Computed values

* AsPSb₂Sc₄ in P2/m, #10: BEEF-vdW density of states within about 0.4 eV of the Fermi energy 0.251 states/eV per atom
* Ag₃CuNb₈ in I4mm, #107: GGA-PBEsol density of states within about 0.4 eV of the Fermi energy 0.835 states/eV per atom, Voigt–Reuss–Hill shear modulus 29.87 GPa, aggregate Young's modulus Y (VRH) 84.70 GPa, maximum phonon frequency at Γ (simulation cell) 237.7 1/cm, alloy formation enthalpy from the P4/nmm parent compounds Nb₂Cu and Nb₂Ag 11.99 meV atom⁻¹, Poisson's ratio (Voigt–Reuss–Hill average) 0.418
* NaCl-type scandium monosulphide: r2SCAN meta-GGA density of states within about 0.4 eV of the Fermi energy 0.529 states/eV per atom
* PbSb₃Y₄Zr₄ in I4mm, #107: vdW-DF-C09 density of states within about 0.4 eV of the Fermi energy 0.844 states/eV per atom
* Al₃Cu₃Hf₃IrNi₂ in Imm2, #44: r2SCAN+rVV10 density of states within about 0.4 eV of the Fermi energy 0.446 states/eV per atom, alloy formation enthalpy from the F-43m parent compounds HfIrCuAl and HfNiCuAl 6.201 meV atom⁻¹
* Nb₃VW₂ in P3m1, #156: HSE06 hybrid DFT density of states within about 0.4 eV of the Fermi energy 0.785 states/eV per atom, maximum phonon frequency at Γ (simulation cell) 277.1 1/cm, alloy formation enthalpy from the P-3m1 parent compounds V₂W and Nb₂W 34.96 meV atom⁻¹
* TaNbW2C2 in Pm: HSE06 hybrid DFT density of states within about 0.4 eV of the Fermi energy 0.319 states/eV per atom
* P₃S₂TeY₆ in C2/m, #12, +2.25% shear, axes [100] and [010]: r2SCAN+SOC density of states within about 0.4 eV of the Fermi energy 0.328 states/eV per atom
* CuIrNi₂ in P4/mmm, #123: r2SCAN meta-GGA density of states within about 0.4 eV of the Fermi energy 1.169 states/eV per atom, maximum phonon frequency at Γ (simulation cell) 273.1 1/cm
* CrHf₂Mo₃ in R-3m, #166: r2SCAN meta-GGA density of states within about 0.4 eV of the Fermi energy 0.577 states/eV per atom
* Ge₂PbSi₂Sn₃ in C2, #5: r2SCAN meta-GGA density of states within about 0.4 eV of the Fermi energy 0.072 states/eV per atom, alloy formation enthalpy from the I212121 parent compounds Sn₂GeSi and Pb₂GeSi 1.783 meV atom⁻¹
* YSn in P21/m: GGA-PBEsol density of states within about 0.4 eV of the Fermi energy 0.559 states/eV per atom
* V2B in I4/mcm: GGA-PBEsol density of states within about 0.4 eV of the Fermi energy 0.592 states/eV per atom, Voigt–Reuss–Hill shear modulus 203.9 GPa, aggregate Young's modulus Y (VRH) 484.2 GPa, elastic constant C11 516.9 GPa, elastic constant C12 99.62 GPa, elastic constant C13 157.7 GPa
* Nb₃O₈W in Pm-3m, #221, [111] axis strained uniaxially by +1.6%: DFT-LDA density of states within about 0.4 eV of the Fermi energy 1.017 states/eV per atom, energy relative to the unstrained structure 1.047 meV atom⁻¹, σ (uniaxial, tension positive) 2.599 GPa
* Ba₂CaF₆Sr₃ in C2/m, #12: r2SCAN+SOC density of states within about 0.4 eV of the Fermi energy 0.377 states/eV per atom, alloy formation enthalpy from the R-3m parent compounds BaSrF₂ and CaSrF₂ 3.725 meV atom⁻¹
* CoGe₂HfV₂ in I4mm, #107: HSE06 hybrid DFT density of states within about 0.4 eV of the Fermi energy 0.506 states/eV per atom
* GaAl5N5P in P3m1, +3% biaxial strain in the (0001) plane: r2SCAN meta-GGA density of states within about 0.4 eV of the Fermi energy 0.024 states/eV per atom, energy relative to the unstrained structure 18.77 meV atom⁻¹, mean in-plane normal stress in the tension-positive convention 8.959 GPa
* SrMoO₃ (strontium molybdenum trioxide) in C2/m, #12: r2SCAN meta-GGA density of states within about 0.4 eV of the Fermi energy 0.380 states/eV per atom
* Co₂Pd₅Pt in I4/mmm, #139: r2SCAN+rVV10 density of states within about 0.4 eV of the Fermi energy 0.895 states/eV per atom, near-EF spin polarization -43.03 %, largest atomic spin magnetic moment 2.356 Bohr magnetons
* Ga₄HfSb₄Ti₃ in I4mm, #107: GGA-PBEsol density of states within about 0.4 eV of the Fermi energy 0.772 states/eV per atom, Voigt–Reuss–Hill shear modulus 50.56 GPa, aggregate Young's modulus Y (VRH) 129.7 GPa, maximum phonon frequency at Γ (simulation cell) 257.0 1/cm, alloy formation enthalpy from the P4/nmm parent compounds TiGaSb and HfGaSb 7.910 meV atom⁻¹, Poisson's ratio (Voigt–Reuss–Hill average) 0.283
* Al₂Ni in Immm, #71: WC density of states within about 0.4 eV of the Fermi energy 0.336 states/eV per atom
* Cu₂SeSnTe₂ in Cmc2₁, #36: DFT-LDA density of states within about 0.4 eV of the Fermi energy 0.336 states/eV per atom
* Ag₄CaMg₂Sr₅ in I4/mmm, #139, constrained to the BaSr₅Mg₂Ag₄ lattice: HSE06 hybrid DFT density of states within about 0.4 eV of the Fermi energy 0.700 states/eV per atom
* Ge₂Ta₂TiZr in I4mm, #107: LAK density of states within about 0.4 eV of the Fermi energy 0.488 states/eV per atom
* As₂Fe₂Rb in I4/mmm, #139: HSE06 hybrid DFT density of states within about 0.4 eV of the Fermi energy 0.451 states/eV per atom, near-EF spin polarization 40.52 %, largest atomic spin magnetic moment 2.554 Bohr magnetons
* Co₃NiSi₂ in P-4m2, #115: r2SCAN meta-GGA density of states within about 0.4 eV of the Fermi energy 0.957 states/eV per atom, maximum phonon frequency at Γ (simulation cell) 432.6 1/cm
* B₈CaMgNb₂ in Immm, #71: HSE06 hybrid DFT density of states within about 0.4 eV of the Fermi energy 0.177 states/eV per atom
* Al₃In₅Ni₄ in P-43m, #215: MS1 (remark: doubtful) density of states within about 0.4 eV of the Fermi energy 0.394 states/eV per atom
* GeP₈Si₅ in R-3m, #166: WC density of states within about 0.4 eV of the Fermi energy 0.379 states/eV per atom, alloy formation enthalpy from the Fd-3m parent compounds Ge₃P₄ and Si₃P₄ 11.46 meV atom⁻¹
* spinel MgO₄V₂ in Fd-3m, #227, [001] axis strained uniaxially by -1.6%: r2SCAN meta-GGA (remark: not the ground state) density of states within about 0.4 eV of the Fermi energy 0.487 states/eV per atom, near-EF spin polarization 99.66 %, largest atomic spin magnetic moment 1.646 Bohr magnetons, energy relative to the unstrained structure 0.094 meV atom⁻¹, σ (uniaxial, tension positive) 0.121 GPa; vs expt.: MgO4V2 (Fd-3m): ordered moment 0.47 μB (for V, the component along c, at a low temperature, by neutron diffraction, on a single crystal)
* Mg₂PtSnSr in Fmm2, #42: GGA-PBEsol density of states within about 0.4 eV of the Fermi energy 0.550 states/eV per atom
* Nb₃Ru₂Ta in Amm2, #38: GGA-PBEsol density of states within about 0.4 eV of the Fermi energy 0.861 states/eV per atom, Voigt–Reuss–Hill shear modulus 65.64 GPa, aggregate Young's modulus Y (VRH) 180.3 GPa, maximum phonon frequency at Γ (simulation cell) 251.6 1/cm, alloy formation enthalpy from the I4/mmm parent compounds Ta₂Ru and Nb₂Ru -2.017 meV atom⁻¹, Poisson's ratio (Voigt–Reuss–Hill average) 0.373